Calculated properties

With r²SCAN, we obtain for cubic SnZr3O8 in P-43m (remark: without LO-TO splitting) a top optical phonon of 726 cm-1.
With r²SCAN+rVV10, we obtain for the (001) surface of CsHg4Ga5Se12 in P1 a surface energy of 0.48 J/m2.
In experiments on Pt2Si (I4/mmm), the formation enthalpy is -190 kJ/mol (298.15 K, calorimetry). Calculations on Pt2Si in I4/mmm with LDA yield an energy of formation of -0.76 eV/atom.
With HSE, we obtain for monoclinic ZnLi2GeO4 in Pc a computed band gap of 5.10 eV.
Calculations on delafossite CuTaN2 in R-3m with r²SCAN+rVV10, averaged at 300 K yield a mean hole mass of 0.40 mₑ.
With r²SCAN+rVV10, we obtain for K2Sn2Se5 in C2/c a density of 4.42 g/cm³, an energy above competing phases of -7 meV/atom and a cohesive energy of 3.34 eV/atom.
With r²SCAN, we obtain for tetragonal TiFeSr3O7 in I4mm a density of 5.25 g/cm³, an energy above competing phases of 5 meV/atom, a cohesive energy of 5.79 eV/atom and a states at Fermi level of 0.07 per eV per atom.
With r²SCAN+U, we obtain for Y7Mn8ScTe8O48 in P-1 a shear modulus of 69 GPa and a Young's modulus of 181 GPa.